Computed values

Formula  Space group  Case  measured  Theory  Remark  Result
GaHoO3  P63cm, #185  -  -  HSE06  4f levels left out  computed direct band gap 4.77 eV
BaSi2O5  P21/c, #14  -  BaSi2O5 (Pnma): formation enthalpy -609 kcal/mol (298 K)  r2SCAN  -  E_form -3.1 eV atom⁻¹
RuMo15W16  Immm, #71  -  -  r2SCAN  -  elastic shear modulus 141 GPa; Young's modulus 365 GPa
HgSb2O6  P-31m, #162  -  -  r2SCAN  -  E_form -1.3 eV atom⁻¹
SrPdIn2  Cmcm  (112) surface  -  r2SCAN  -  γ_surf 0.8 J/m²
Sc5YN6  C2/m, #12  -  -  HSE06  -  computed direct band gap 1.85 eV; computed E_gap with SO coupling 0.94 eV
NiAl2O4  Imma  -  -  r2SCAN+U (on a learned potential's structures, which DFT didn't relax again where its forces were small, with any size correction from that potential's own relaxations)  here with no correction for the supercell's size  migration energy Em of Cu_i along the easiest route 0.93 eV
AuFe6Mn2N9  R-3m, #166  -  -  r2SCAN  -  computed band gap 0.0 eV
CsKAgSeCl  Cmc21  -  -  DD-RSH-CAM with spin-orbit coupling  -  computed band gap 2.5 eV
CuSeO4  P-1, #2  -  -  r2SCAN+U+rVV10  -  frequency of the lowest Γ-point optical mode 40 cm⁻¹
Ge2SeS3  P2/c, #13  -  -  HSE06  -  computed band gap 1.6 eV
PdMgTeO6  P321, #150  -  -  r2SCAN  -  volume per atom 11 Å3/atom
Mo9Se11  P63/m, #176  -  -  HSE06  -  computed band gap 0.0 eV
Al2CuPN4  Pmn21, #31  -  -  DD-RSH-CAM with spin-orbit coupling  -  computed band gap 4.9 eV
LiAlSn2F12  R-3  -  -  r2SCAN  -  E_form -3.0 eV atom⁻¹
half-Heusler SnRhNb  -  -  -  r2SCAN  -  net spin moment 0.0 Bohr magnetons per atom
NaLiCaSiTe4  P21/m  -  -  HSE06  -  volume per atom 31 Å3/atom
ZnTcO3F3  P21  (001) surface  -  HSE06, as a correction to r2SCAN+rVV10  about 0.9 eV more on a face of like energy  HSE06-calculated ionization energy (IE) 9.72 eV; HSE06 electron affinity of the most stable surface 5.89 eV
IrSr2LiO6  I4/m, #87  neutral O vacancy (VO)  -  r2SCAN  -  total magnetic moment change ΔM upon vacancy formation 0.69 Bohr magnetons
VCu3O4  C2/c, #15  -  VCu3O4 (I-42m): optical gap 1.17 eV (roughly, at an unstated temperature, by diffuse reflectance, on a powder)  HSE06  -  computed direct band gap 2.01 eV; density ρ 5.15 g/cm3; E_hull (compound itself excluded from the hull) 56 meV/atom
TiMg3LaKSb2TeO15  P-3, #147  -  -  r2SCAN  -  volume per atom 13 Å3/atom
LaLuVO5  Pnma  -  -  HSE06  -  computed direct band gap 3.29 eV; density ρ 6.63 g/cm3; E_hull (compound itself excluded from the hull) 44 meV/atom
GdTlSe2  P63/mmc, #194  -  -  r2SCAN  -  elastic shear modulus 22 GPa; Young's modulus 57 GPa
W2K2O7  Cmce, #64  (001) facet  -  r2SCAN  -  γ_surf 0.3 J/m²
V2K4O7  P212121, #19  -  -  r2SCAN  -  bulk modulus B0 30 GPa
BeBaO2  R-3c, #167  -  -  r2SCAN  -  density ρ 4.86 g/cm3; cohesive energy (E_coh) 5.77 eV atom⁻¹
Al2GaP3  Cmc21, #36  interstitial H atom (H_i)  -  r2SCAN+rVV10, against HSE06's band edges  -  donor level below the CBM 1.36 eV; defect acceptor level above the valence band edge 1.10 eV; distance of the deepest charge transition level from the closer band edge 1.10 eV; formation energy of H_i⁺ at the VBM 1.10 eV
MnBe2Y2Si2O10  P21/c, #14  (001) facet  -  r2SCAN+U  -  γ_surf 1.2 J/m²
Tl2Ho5InAs8O32  Pmm2, #25  -  -  r2SCAN+rVV10  4f moments left out  net spin moment 0.0 Bohr magnetons per atom
SbSe2  C2/m, #12  -  -  the study of doping limits (r2SCAN+rVV10, against HSE06's band edges)  -  depth of the n-type pinning level below the bottom of the conduction band 0.51 eV; p-type doping limit above the VBM -0.38 eV
AgRhGd2  P4/mmm, #123  neutral Rh vacancy (VRh)  -  r2SCAN  -  total magnetic moment change ΔM upon vacancy formation 0.00 Bohr magnetons
Zr3N2Se2  R-3m, #166  -  -  r2SCAN  -  computed band gap 0.0 eV